Computed values

1. Cd₃F₂Br₂Cl₂ (Fmmm), uniaxial strain ε = +1% along [001]: DFT (PBE) calculated minimum direct band gap 2.159 eV
2. 2H-GaSb, (101̄0) biaxial strain, ε = +2%: DFT (PBEsol) cell length c 7.241 angstrom, density ρ 5.418 g/cm^3, mean nearest-neighbour (NN) spacing 2.652 angstrom, minimum distance from Sb to its nearest neighbors 2.652 angstrom, distance from Sb to its farthest first-shell neighbor 2.694 angstrom, out-of-plane strain normal to (101̄0) -1.080 % [measured: unstrained GaSb (zincblende, F-43m): density 5.62 g/cm³]
3. LiTaO₃ (R3̄c), (0001) biaxial strain, ε = +3%: DFT (PBEsol) (remark: doubtful) effective mass of electrons 0.59 m₀
4. FePt2Ni9 (P4/mmm), +1% uniaxial strain along [001]: EAM (force field) volume per atom 11.3 A^3/atom
5. tetragonal ZrOS (P4/nmm), uniaxial strain ε = +1% along [110]: PW91 calculated minimum direct band gap 0.749 eV
6. BeNi (Pm-3m): DFT (PBEsol) volume per atom 8.6 A^3/atom
7. ordered InP₀.₅As₀.₅ (P4̄m2): PET-OMAD-S (machine-learned potential) stiffness matrix element C44 37.66 GPa, Poisson's ratio (Hill) 0.296, empirically predicted hardness HV 4.222 GPa, vL (polycrystal) 4.304 km/s, polycrystalline transverse sound velocity 2.319 km/s, θD from elastic constants 257.6 K
8. BN (F-43m): GW (G0W0@PBE) calculated minimum direct band gap 10.93 eV [measured: BN (hexagonal (layered), P63/mmc): smallest direct gap 6.42 eV (film, 300 K, photocurrent excitation spectroscopy)]